Simulation summary

Within r²SCAN, TaNb2C3 (space group C2/m) is found to have a unit-cell parameter a of 5.481 angstrom, a b-axis length of 9.493 angstrom and a lattice parameter c of 5.482 angstrom. Within r²SCAN, an In-on-Pd substitution (InPd) (next to 3 Ga and 6 La) in LaPdGa (space group P-62m) (with 16.7% indium) is found to have a unit-cell parameter a of 7.310 angstrom, a lattice parameter c of 4.345 angstrom, an average bond length at the dopant site (9 nearest neighbors) of 3.124 angstrom and a relative change in volume per atom of 2.949 %. Within r²SCAN, Ca2Pt3CuAl4 (space group C222) is found to have a unit-cell parameter a of 6.070 angstrom, a b-axis length of 6.078 angstrom and a lattice parameter c of 10.05 angstrom. Within HSE, a Cl-on-S substitution (ClS) (site 3 of 3) in RbTlS5 (space group Cm) (1/20 substitution) is found to have a unit-cell parameter a of 11.35 angstrom, a b-axis length of 9.099 angstrom, a lattice parameter c of 4.622 angstrom and a relative change in volume per atom of 2.817 %. Mo4S4Se3Te (space group P1) was studied in r²SCAN+D3(BJ), where its unit-cell parameter a equals 3.265 angstrom, its b-axis length equals 5.649 angstrom and its lattice parameter c equals 13.39 angstrom. Within r²SCAN, substitutional Cd (CdCu) in Cu (1/27 substitution) is found to have a unit-cell parameter a of 3.609 angstrom, an average bond length at the dopant site (12 nearest neighbors) of 2.606 angstrom and a relative change in volume per atom of 2.680 %. Within r²SCAN, MgHgSi2P4 (space group I-4) is found to have a unit-cell parameter a of 5.674 angstrom, a lattice parameter c of 10.43 angstrom, a crystallographic density D_x of 4.005 g/cc, a mean nearest-neighbor separation of 2.328 angstrom and a Si–neighbour distance averaged over the 4 closest atoms of 2.255 angstrom. A Br-on-Te substitution (BrTe) (6-fold site) in Nb3Te4 (space group P63/m) (1/16 substitution) was studied in r²SCAN, where its unit-cell parameter a equals 10.84 angstrom, its lattice parameter c equals 3.648 angstrom, its average bond length at the dopant site (6 nearest neighbors) equals 2.998 angstrom and its relative change in volume per atom equals 0.198 %. Within r²SCAN, P substituting for B in AlB2-type CrB2 (space group P6/mmm) (12.5% P) is found to have a unit-cell parameter a of 3.071 angstrom, a lattice parameter c of 3.170 angstrom, an average bond length at the dopant site (3 nearest neighbors) of 1.889 angstrom and a relative change in volume per atom of 10.14 %. Within r²SCAN, NiAs-type MgTe (space group P63/mmc) is found to have a unit-cell parameter a of 4.205 angstrom and a lattice parameter c of 6.855 angstrom. Within r²SCAN, Pd5BiSe (space group P4/mmm) is found to have a unit-cell parameter a of 4.177 angstrom and a lattice parameter c of 7.026 angstrom. CaYPt4In2 (space group P-6m2) was studied in r²SCAN, where its unit-cell parameter a equals 4.553 angstrom, its lattice parameter c equals 9.038 angstrom, its crystallographic density D_x equals 11.66 g/cc, its mean nearest-neighbor separation equals 2.808 angstrom and its shortest interatomic distance d_min equals 2.726 angstrom. A Mg-on-Hf substitution (MgHf) in CdI2-type HfTe2 (1/9 substitution) was studied in r²SCAN+rVV10, where its unit-cell parameter a equals 3.977 angstrom, its lattice parameter c equals 6.705 angstrom, its average bond length at the dopant site (6 nearest neighbors) equals 2.928 angstrom and its relative change in volume per atom equals -0.653 %. Within r²SCAN, rock-salt AgBr (space group Fm-3m) is found to have a unit-cell parameter a of 5.783 angstrom. In experiments on it, a = 5.77 Å (fcc). N substituting for O in a sheet of Pb2CdO2I2 (1 in 10) was studied in r²SCAN, where its unit-cell parameter a equals 4.041 angstrom, its b-axis length equals 12.62 angstrom, its z_max − z_min of the atomic positions equals 4.573 angstrom, its average bond length at the dopant site (4 nearest neighbors) equals 2.315 angstrom and its relative change in area per atom equals 0.278 %. MgCuP (space group F-43m) was studied in HSE, where its unit-cell parameter a equals 5.830 angstrom, its crystallographic density D_x equals 3.984 g/cc, its mean nearest-neighbor separation equals 2.524 angstrom and its shortest interatomic distance d_min equals 2.524 angstrom. An Al-on-Co substitution (AlCo) (site 2 of 3) in La2Co3RuGe4 (space group C222) (1/9 substitution) was studied in r²SCAN, where its unit-cell parameter a equals 5.899 angstrom, its b-axis length equals 5.888 angstrom, its lattice parameter c equals 10.26 angstrom, its average bond length at the dopant site (4 nearest neighbors) equals 2.503 angstrom and its relative change in volume per atom equals 1.149 %. Within GGA-PBEsol, cubic CaSiO3 perovskite is found to have a unit-cell parameter a of 3.571 angstrom. A Sn-on-In substitution (SnIn) in HfIn2 (space group P4/mmm) (1/16 substitution) was studied in r²SCAN, where its unit-cell parameter a equals 3.124 angstrom, its lattice parameter c equals 7.239 angstrom, its average bond length at the dopant site (9 nearest neighbors) equals 3.087 angstrom and its relative change in volume per atom equals 0.288 %. Within r²SCAN, rutile-type IrO2 is found to have a unit-cell parameter a of 4.488 angstrom and a lattice parameter c of 3.161 angstrom. As measured, it has a = 4.505, c = 3.159 Å (powder). A Ga-on-Al substitution (GaAl) in Zr5AlPb2 (space group C2/c) (1/4 substitution) was studied in r²SCAN, where its unit-cell parameter a equals 12.61 angstrom, its b-axis length equals 11.31 angstrom, its lattice parameter c equals 5.574 angstrom, its average bond length at the dopant site (10 nearest neighbors) equals 2.878 angstrom and its relative change in volume per atom equals -0.295 %. Within GGA-PBEsol, a Zr-on-Tl substitution (ZrTl) in PbTl2OsO6 (space group R-3) (1/6 substitution) (remark: doubtful) is found to have a unit-cell parameter a of 5.997 angstrom and a relative change in volume per atom of 0.388 %. N substituting for O (site 1 of 5) in NaBaScSi2O7 (space group P21/m) (1 in 14) was studied in HSE, where its unit-cell parameter a equals 6.850 angstrom, its b-axis length equals 5.642 angstrom, its lattice parameter c equals 8.893 angstrom, its average bond length at the dopant site (2 nearest neighbors) equals 1.750 angstrom and its relative change in volume per atom equals 0.592 %. A Ge-on-Sn substitution (GeSn) in Au2AgIn2Sn (space group P-4m2) (1/4 substitution) was studied in r²SCAN, where its unit-cell parameter a equals 4.612 angstrom, its lattice parameter c equals 6.449 angstrom, its average bond length at the dopant site (10 nearest neighbors) equals 3.044 angstrom and its relative change in volume per atom equals -1.321 %.